First-principles data

Formula; Symmetry; Case; Method; Result; measured
AuBeAs; #186; -; AM05; formation energy -0.02 eV/atom; -
InGa3N4; #121; -; HSE06 hybrid DFT; calculated smallest direct gap 2.154 eV; InGa3N4 (alloy, P63mc): band gap = 2.55 eV (film, 105 nm, 295 K, optical transmission)
Ba3SeTe2; #164; on the lattice of Pb3SeTe2; DD-PBE0; calculated smallest direct gap 1.997 eV; -
In3Al2P4Sb; Imm2; on the lattice of In3Al2As4Sb; DFT (PBEsol); lowest optical phonon at the zone centre (negative if imaginary) 44.12 cm⁻¹; -
CuAl2-type Ta2Ni; -; +3% biaxial strain in the (001) plane; DFT (PBEsol); calculated band gap 0.00 eV; unstrained Ta2Ni (C16, I4/mcm): band gap = 0 eV (a metal, no gap)
Nb2Ga; P-62m; -; DFT (PBEsol); formation energy -0.23 eV/atom; -
Ca5Mg; P-62m; -; r2SCAN meta-GGA; "resistivity from phonons at 300 K (in the basal plane) 31.62 μΩ cm; resistivity from phonons at 300 K (along c) 42.21 μΩ cm; electron-phonon coupling constant λ 0.194; electrons' mean free path at 300 K 9.195 nm"; -
InGaB2As4; Amm2; -; HSE06 hybrid DFT; formation energy 0.04 eV/atom; -